HSE06@PBE gives monoclinic GaAlO₃ (gallium aluminum oxide) (space group No. 8) a computed minimum direct energy gap of 4.877 eV. When GaAlO3 (alloy, R-3c) is measured, the band gap is 6.45 eV (film, XPS energy-loss onset).